Calculated properties

YScGaN3 (Imm2) | PW91 | calculated minimum vertical band gap 1.610 eV
Rb<sub>3</sub>NbS<sub>4</sub> (#121), fixed Rb<sub>3</sub>NbSe<sub>4</sub> cell | HSE06@PBE | calculated minimum vertical band gap 3.638 eV
ordered Hf<sub>0.25</sub>Ti<sub>0.75</sub>O<sub>2</sub> (#10) | PBE+U | calculated minimum vertical band gap 2.388 eV
PZO (#99), ε<sub>biax</sub> = +0.75% in the (001) plane | HSE06@PBE | calculated minimum vertical band gap 3.610 eV
SrPbTi2O6 (P4/mmm), +1% biaxial strain in the (001) plane, other dimensions held | vdW-DF | calculated minimum vertical band gap 2.006 eV
GeSi11 (P3m1) | r²SCAN+SOC | calculated minimum vertical band gap 1.665 eV
ordered Hf<sub>0.5</sub>Zr<sub>0.5</sub>GeO<sub>4</sub> (#82), ε<sub>biax</sub> = +2% in the (001) plane | HSE06@PBE | calculated minimum vertical band gap 5.650 eV
CaBe<sub>2</sub>CS (#156), ε<sub>biax</sub> = +2.4% in the (0001) plane | GLLB-SC | calculated minimum vertical band gap 3.692 eV
cubic BaSnO3 (Pm-3m), +1.5% uniaxial strain along [110], other dimensions held | PBEsol | calculated minimum vertical band gap 1.127 eV [measured: unstrained BaSnO3 (cubic perovskite, Pm-3m): smallest direct gap 3.57 eV (single crystal, 300 K, STEM-EELS)]
ordered MoSe<sub>1.5</sub>Te<sub>0.5</sub> (#156), (0001) plane strained biaxially by +1.6%, remaining dimensions unchanged | HSE06@PBE | calculated minimum vertical band gap 1.439 eV [measured: MoSe1.5Te0.5 (alloy, P63/mmc): optical gap 1.42 eV (1 layer, photoluminescence peak)]
tin dioxide (#5), ε<sub>biax</sub> = +2% in the (001) plane | PBE0@PBE | calculated minimum vertical band gap 4.706 eV [measured: unstrained SnO2 (P42/mnm): band gap 3.6 eV (bulk)]
Ge<sub>2</sub>As<sub>2</sub>Te<sub>5</sub> (#164), -0.5% [11-20] uniaxial strain | HSE06@PBE | calculated minimum vertical band gap 0.600 eV
ordered Mg<sub>0.25</sub>Cd<sub>0.25</sub>Zn<sub>0.5</sub>O (#6) | HSE06@PBE | calculated minimum vertical band gap 2.311 eV
ordered CdSe<sub>0.75</sub>Te<sub>0.25</sub> (#156) | PBEsol (remark: doubtful: the gap is so narrow that the bands may be crossed or inverted) | calculated minimum vertical band gap 0.071 eV
ordered Ba<sub>0.5</sub>Ca<sub>0.5</sub>TiO<sub>3</sub> (#123), fixed BaSrTi<sub>2</sub>O<sub>6</sub> cell | r2SCAN | calculated minimum vertical band gap 2.374 eV
cubic LAO (#221), ε<sub>biax</sub> = +3% in the (111) plane | HSE06 | calculated minimum vertical band gap 4.739 eV [measured: unstrained LaAlO3 (perovskite, R-3c): band gap 5.6 eV]